First-principles data

Sr3Mn2O8 [R-3m, no. 166], cell parameters taken from Ba3Mn2O8 by r2SCAN -> magnetic moment per atom 0.3 μ_B/atom
RuSi2 [Fm-3m], on the lattice of NiSi2 by LDA -> density of states N(E) averaged over approximately EF ± 0.2 eV 0.608 states/eV per atom, avg. Fermi velocity vF 6.355 10⁵ m/s
IrAgRuAl9 [P4mm, no. 99] by PBE -> mean atomic volume 15 A^3/atom
NbTi3O8 [C222, no. 21] by SevenNet-0 (machine-learned potential) -> compression modulus 157 GPa
Pd3Cu3Si2 [Pmmm, no. 47] by PBEsol -> mean atomic volume 13 A^3/atom
O3-NaCrO2 [R-3m] by r2SCAN (remark: not the ground state) -> largest atomic spin magnetic moment 2.889 μB
fcc Fe by r2SCAN+rVV10 (remark: not the ground state; doubtful) -> mean atomic volume 12 A^3/atom [measured: volume = 11.89 Å³/atom (diffraction)]
NiAs-type CrTe, ε_[11-20] = -1%, uniaxial by WC -> magnetic moment per atom 2.0 μ_B/atom [measured: unstrained CrTe (P63/mmc): saturation moment per atom = 1.2 μB (extrapolated to 0 K)]
wolframite-type ScNbO4, under biaxial strain of +2% in the (001) plane by r2SCAN -> strain component in the direction normal to (001) -1.692 %
ordered ZnS0.5Se0.5 [P3m1, no. 156], under biaxial strain of +3% in the (11-20) plane by r2SCAN -> effective mass of electrons 0.15 m_0
Ta5SbAs3 [Cm], +2% biaxial strain in the (001) plane by PBE -> density of states N(E) averaged over approximately EF ± 0.2 eV 0.368 states/eV per atom
GeSe, two-dimensional structure, biaxial in-plane strain ε = -1.5% by PBE -> strain energy per atom 3.063 meV per atom, average in-plane stress σ2D (+ tensile, − compressive) -0.815 N/m
TiTaO4 [P-421m] by r2SCAN -> a-axis lattice constant 4.710 Å, c-axis length 6.139 Å, ρ 7.139 g cm⁻³, mean NN distance 1.975 Å, d_min(Ti–first shell) 1.983 Å, longest Ti bond length in the first coordination shell 2.102 Å
MgGeSe3, sheet, on the lattice of CdGeSe3 by PBEsol -> density of states N(E) averaged over approximately EF ± 0.2 eV 0.430 states/eV per atom
Sn2GeSiO8 [P2/m, no. 10], under biaxial strain of +0.75% in the (001) plane by rigid-ion Morse (force field) -> mean atomic volume 10 A^3/atom
SrSi2 [P6/mmm] by PBE+D3(BJ) -> avg. Fermi velocity vF 6.255 10⁵ m/s